First-principles data

orthorhombic Na2SrTeI2 (Pmmn), (001)-oriented surface, against: InP; r2SCAN+rVV10; semilocal ionisation energy 4.87 eV; semilocal electron affinity 1.95 eV
monoclinic Na8GdGa6Ge5O24(CH4)(BH4) (P2); r²SCAN; calculated band gap 3.54 eV
SrC2-II (C2/c), (10-1)-oriented surface; r2SCAN+rVV10; ionization energy 4.97 eV
monoclinic K2BiS2 (P21/c); DD-r2SCANH with spin-orbit coupling; calculated band gap 2.61 eV
BeCo2Al6O12 (R-3m); r2SCAN+U; calculated band gap 3.82 eV
La3GaHf5Se3S10 (C2/m); GGA-PBEsol; formation energy -1.71 eV/atom
monoclinic Li8Al8TiO18 (C2/m); r²SCAN; shear modulus 98 GPa; Young's modulus 239 GPa
hexagonal Ta2C (P63/mmc); r²SCAN; density 14.64 g/cm³; energy above competing phases 432 meV/atom; cohesive energy 8.11 eV/atom; states at Fermi level 0.26 per eV per atom; vs lab value: Ta2C (hexagonal): cohesive energy 8.58 eV per atom (atomization energy from thermochemical data at 298 K); Ta2C (phase not stated): density 15.1 g/cm³ (298 K, specific gravity relative to water)
orthorhombic BiSeS (Cmc21), (132)-oriented surface; r2SCAN+rVV10; surface energy 0.47 J/m2
orthorhombic Co5ZnGeSi (Pmmn); r²SCAN; net magnetic moment 0.74 μB/atom
tetragonal BaZnO2 (I-42d); r²SCAN; volume 15.7 Å³/atom; vs lab value: BaZnO2 (P3121): volume 17.00 Å³/atom (diffraction)
hexagonal Sc6CoTe2 (P-62m); r²SCAN; largest atomic moment 1.12 μB; magnetisation 0.00 T; size of the spin polarisation at Fermi level 0.00 %; lead of parallel spins over the best other order -16 meV per magnetic atom
rhombohedral TaVO3 (R3c), (0001)-oriented surface; r²SCAN; surface energy 1.32 J/m2
orthorhombic Ti3ZnO (Cmcm), (011)-oriented surface; r²SCAN; surface energy 2.08 J/m2
BiCu16Zn7AlGe7S32 (P-42m); B3LYP; density 4.16 g/cm³
Ba13W10O39 (R-3m); r²SCAN; formation energy -2.80 eV/atom
CsPd2Sn (Pmmn), (001) surface; r²SCAN; work function 1.84 eV
wurtzite-derived Zn2SbN3 (Cmc21), (310)-oriented surface; r²SCAN; surface energy 1.57 J/m2
orthorhombic MoCd7As16 (I222); r²SCAN; calculated band gap 0.16 eV
cubic Na3LaMo4O12 (Im-3), (211)-oriented surface; r²SCAN; surface energy 1.37 J/m2
tetragonal NiZnSi (P4/nmm); r²SCAN; volume 13.2 Å³/atom
Al6TeO12 (R-3); r²SCAN; bulk modulus 235 GPa
cubic Bi4Co6O19 (I23); r²SCAN; largest atomic moment 0.76 μB; magnetisation 0.30 T; size of the spin polarisation at Fermi level 100 %; lead of parallel spins over the best other order 21 meV per magnetic atom
tetragonal ZrCo2GaAl4 (I4/mmm); r²SCAN (remark: the magnetic order is undecided); largest atomic moment 0.26 μB; magnetisation 0.05 T; size of the spin polarisation at Fermi level 19 %; lead of parallel spins over the best other order 4 meV per magnetic atom
orthorhombic Fe2ReIn (Cmcm); r²SCAN; volume 15.9 Å³/atom
V4Mn2CoSi (R-3m); r²SCAN; largest atomic moment 2.68 μB; magnetisation 0.09 T; size of the spin polarisation at Fermi level 1 %
BaGeC (Immm); r2SCAN+rVV10; net magnetic moment 0.00 μB/atom
monoclinic Fe2Ti3O9 (C2/c); r²SCAN; formation energy -2.71 eV/atom
rhombohedral Hf3V2N6 (R-3m); GGA-PBEsol; net magnetic moment 0.00 μB/atom
rhombohedral Sr2Pd2Au15 (R-3m), (10-11)-oriented surface; r²SCAN; surface energy 0.89 J/m2
orthorhombic CsNaSbClF6 (Cmc21); G0W0 from r2SCAN, before the exciton; calculated band gap by G0W0, before the exciton 7.93 eV
orthorhombic Cu5ZnGa2 (Pmm2), (001)-oriented surface, slab: large; RPBE (remark: relaxed again to a volume 8% larger than its try's); adsorption energy of H by RPBE -0.12 eV; adsorption energy of CH3 by RPBE 1.00 eV; adsorption energy of H less that of CH3 by RPBE -1.12 eV